First-principles data

formula, symmetry, case, method, volume [Å³ per atom], experimental value
tetragonal InBa2SbO6, P4/mmm, -, SevenNet-l3i5 (machine-learned potential), 15.0, -
orthorhombic potassium lanthanum titanium oxide (KLaTi2O6), Amm2, +2% equibiaxial strain in (001), PBEsol, 12.1, -
hcp Mg, -, -, PBE, 22.9, volume = 23.24 Å³/atom (diffraction)
Ga2TeSe, R3m, -, PBE+D3(BJ), 27.3, -
Y2In2AlN5, Imm2, -, PBE, 12.9, -
cubic cadmium zinc sulfide (CdZn3S4), P-43m, -, PBEsol, 20.5, -
SnBi2Te4, I-4m2, +1% uniaxial strain along [001], rev-vdW-DF2, 36.9, -
hexagonal tungsten molybdenum nitride (W2Mo5N7), P-6m2, -, PBEsol, 10.0, -
cubic Si7C, P-43m, -, PBE, 17.6, -
tetragonal lanthanum palladium antimonide (LaPd2Sb2), P4/nmm, -0.5% equibiaxial strain in (100), optB88-vdW, 23.9, -
trigonal In6SbAs2P3, P31m, +2% equibiaxial strain in (0001), PBE, 29.9, -
Ba2VO3F, P4/nmm, -, PBE+U, 16.3, -
RuMoS5, I4mm, -, PET-OMat-S (machine-learned potential), 30.9, -
cubic AlHfCaSrO6, F-43m, -, rVV10, 12.4, -
MnZnTe2, R-3m, +1.6% uniaxial strain along [0001], CHGNet 0.3.0 (machine-learned potential), 24.6, -
α-WC, -, -, PBE, 10.4, "volume = 10.38 Å³/atom (300 K, diffraction)"